Calculated properties

tetragonal Cu₂MgSnTe₄ (I4̄2m) by r2SCANh -> computed least direct gap 0.95 eV, density 5.42 g/cm³, energy above competing phases 9 meV/atom
trigonal ZrSe₂ (P3̄m1) by vdW-DF-cx -> computed least direct gap 0.99 eV [experimental value: smallest direct gap = 1.61 eV]
trigonal HfP₂O₆F₂ (P3̄m1) by HSE06 -> computed least direct gap 6.71 eV
tetragonal Sr₃SiO₅ (I4/mcm) by HSE06 -> computed least direct gap 5.66 eV
orthorhombic BaCdO₂ (Pnma) by r2SCAN -> computed least direct gap 1.55 eV
tetragonal ordered Ba₀.₂Sr₀.₈O (I4/m) by HSE06 -> computed least direct gap 4.08 eV, computed band gap with spin-orbit coupling 4.06 eV
In2Si2O7 (C2/m) by HSE06 -> computed least direct gap 4.79 eV
defect chalcopyrite ZnGa₂Se₄ by r2SCAN+rVV10 -> computed least direct gap 2.02 eV [experimental value: band gap = 2.2 eV (defect chalcopyrite, 298 K, approximate)]
kesterite Cu₂BeSnSe₄ by HSE06 -> computed least direct gap 1.23 eV
orthorhombic CON₆ (Pnma) by HSE06 -> computed least direct gap 4.94 eV
tetragonal Hg₂GeSiP₄ (I4̄) by HSE06 -> computed least direct gap 1.43 eV, computed band gap with spin-orbit coupling 1.42 eV, density 5.98 g/cm³, energy above competing phases 0 meV/atom
triclinic Cu₂ZnGeTe₂S₂ (P1) by HSE06 -> computed least direct gap 1.20 eV, computed band gap with spin-orbit coupling 1.07 eV
Ag2ZnSiS4 (I-4) by HSE06 -> computed least direct gap 2.98 eV, computed band gap with spin-orbit coupling 2.82 eV [experimental value: Ag2ZnSiS4 (Pc): optical gap = 3.28 eV (at an unstated temperature, by diffuse reflectance spectroscopy); Ag2ZnSiS4 (monoclinic, Pc): band gap = 3.28 eV (direct)]
monoclinic CaMnI₄ (C2/m) by HSE06 -> computed least direct gap 3.90 eV
alpha-Zn₂P₂O₇ (C2/c) by HSE06 -> computed least direct gap 6.10 eV
K3AlTe3 (P21/c) by HSE06 -> computed least direct gap 3.13 eV, computed band gap with spin-orbit coupling 2.90 eV